We ran DFT-r2SCAN on tetragonal Fe5Nb4Ge (space group P4/mmm) and found that its ΔEf is 0.1 eV per atom.
We ran DFT-r2SCAN on monoclinic Nb2GaAlO8 (space group Cm) (ε_[001] = +0.5%, uniaxial) and found that its volume is 12 Å^3/atom.
We ran DFT-r2SCAN on cubic PbWO4 (space group P213) and found that its volume is 17 Å^3/atom. When PbWO4 (I41/a) is measured, the volume is 15.04 Å³/atom (290 K, diffraction).
When cubic CdAg7 (space group Fm-3m) is calculated with DFT-HSE06, the B0 is 85 GPa.